Compound  Space group  System  Method  Remark  Result  measured
Al4P3As  P-4m2  +0.75% biaxial strain in the (001) plane  mBJ  doubtful  electron effective mass 0.35 m₀  -
CrVO4-type FePO₄  -  -  DFT (PBE)  doubtful: the average over energy may be far from the value at the Fermi level itself, and can even change the other way  near-Fermi-level density of states (DOS, window half-width ≈ 0.4 eV) 0.225 states/eV per atom; spin polarization ratio near the Fermi energy -16.05 %  -
PbSi₂Ge₃  No. 21  -  DFT (PBE)  -  near-Fermi-level density of states (DOS, window half-width ≈ 0.4 eV) 0.084 states/eV per atom  -
AlCuAgPt  No. 47  -  EAM (force field)  doubtful: it relaxed to a cell whose proportions differ from the given one's by over 8%  bulk modulus 142 GPa  -
GaBAsP  R3m  +1.5% uniaxial strain along [1-100]  rev-vdW-DF2  without LO-TO splitting  top zone-centre optical mode 698 cm⁻¹  -
TiSiO₄  No. 65  (001)-plane biaxial strain: +1%  DFT-LDA  -  electron effective mass 0.80 m₀  -
rhombohedral TiBaO₃  -  (0001)-plane biaxial strain: +2.4%  DFT (PBE)  -  cell volume per atom 13.9 Å³ per atom  unstrained TiBaO3 (R3m): volume 12.83 Å³/atom (diffraction)
SiO₂  No. 63  (100)-plane biaxial strain: +1%  r2SCAN meta-GGA  doubtful  hole effective mass (harmonic mean over directions) 1.814 m₀  -
WSnO₅  No. 31  -  MACE-MPA-0 (machine-learned potential)  -  bulk modulus 156 GPa  -
wurtzite SnC  -  -  DFT (PBE)  -  calculated density 6.603 g/cc; mean NN distance 2.199 angstrom; cell parameter a 3.593 angstrom; cell length c 5.880 angstrom; average distance from the Sn site to its 4 nearest neighbors 2.202 angstrom  -
ZrSn₂S₆  -  isolated sheet, in the Sn₂GeS₆ lattice  r2SCAN meta-GGA  -  calculated smallest valence-to-conduction band gap at the same k-point 1.620 eV  -
fluorite PrO₂  No. 225  at p = 8 GPa  DFT (PBEsol)  without LO-TO splitting  top zone-centre optical mode 456 cm⁻¹  -
GaAgTe₂  No. 39  -  DFT (PBEsol)  -  calculated density 6.001 g/cc; mean NN distance 2.637 angstrom; cell parameter a 8.813 angstrom; lattice constant b 8.828 angstrom; cell length c 12.31 angstrom  GaAgTe2 (chalcopyrite, I-42d): density 6.05 g/cm³ (X-ray)
In₄Te₂SeS  No. 156  -  PBE+D3(BJ)  -  formation energy from the elements -0.38 eV/atom  -
Fe₂MgO₄  No. 141  +2.4% equibiaxial strain in (100), other strain components zero  rigid-ion Morse (force field)  doubtful  E_strain 14.61 meV per atom; mean biaxial stress (tension positive) 8.971 GPa  -
NbTa₆C₇  No. 71  -  DFT-LDA  -  near-Fermi-level density of states (DOS, window half-width ≈ 0.4 eV) 0.322 states/eV per atom  -
MnO₂  No. 102  at p = 4 GPa  r2SCAN meta-GGA  -  magnetic moment 0.00 μB per atom  -
Pb2ZrSnO6  R3m  -1.5% uniaxial strain along [0001]  CHGNet 0.3.0+D3(BJ) (machine-learned potential)  -  E_strain 1.011 meV per atom; uniaxial tensile stress (negative in compression) -1.556 GPa  -
NiTbAs₂  No. 129  -  DFT (PBE)  -  cell parameter a 3.966 angstrom; cell length c 9.431 angstrom  -
TiZrO₄  No. 31  (001)-plane biaxial strain: +2%  PET-MAD-S 1.6 (machine-learned potential)  -  E_strain 4.347 meV per atom; mean biaxial stress (tension positive) 1.834 GPa  -
Hf₂ScNaO₆  No. 121  -  SevenNet-l3i5 (machine-learned potential)  -  formation energy from the elements -3.13 eV/atom  -
GaInN₂  No. 156  -  DFT (PBE)  -  modulus of rigidity (Hill average) 69.60 GPa; Young's modulus E in the Hill approximation 179.1 GPa; C11 233.7 GPa; C12 94.57 GPa; C13 79.81 GPa  -
Mo4InS8  F-43m  -  MACE-MPA-0 (machine-learned potential)  without LO-TO splitting  top zone-centre optical mode 413 cm⁻¹  -
PbGa2Te4  I-4m2  -  DFT (PBEsol)  -  near-Fermi-level density of states (DOS, window half-width ≈ 0.2 eV) 0.643 states/eV per atom  -
Nb₂CN  No. 74  -  DFT (PBE)  -  calculated density 7.942 g/cc; mean NN distance 2.195 angstrom; cell parameter a 6.308 angstrom; lattice constant b 8.915 angstrom; cell length c 6.301 angstrom  -
Ag3Ti5  Amm2  -  DFT (PBE)  doubtful  near-Fermi-level density of states (DOS, window half-width ≈ 0.2 eV) 1.030 states/eV per atom  -
InPS₄  No. 82  -  PET-OMAD-S (machine-learned potential)  -  cell volume per atom 24.0 Å³ per atom  volume 23.87 Å³/atom (diffraction)
Co₉Mg₅Sb₇  No. 174  -  PET-OMat-S (machine-learned potential)  -  formation energy from the elements -0.04 eV/atom  -
AuAgCo₂  No. 187  +1.5% strain applied along the [11̄00] axis  DFT (PBEsol)  -  cell volume per atom 14.0 Å³ per atom  -
In₃Ca₂As₃  No. 99  +1% strain applied along the [110] axis  DFT-LDA  -  near-Fermi-level density of states (DOS, window half-width ≈ 0.2 eV) 0.283 states/eV per atom  -
Cu₆MoNb  No. 187  -  PET-MAD-S 1.6 (machine-learned potential)  -  frequency of the lowest Γ-point optical mode (negative values denote imaginary frequencies) 58.29 cm⁻¹  -
Fe2Ni  Cmme  -  MACE-MPA-0 (machine-learned potential)  -  formation energy from the elements 0.01 eV/atom  -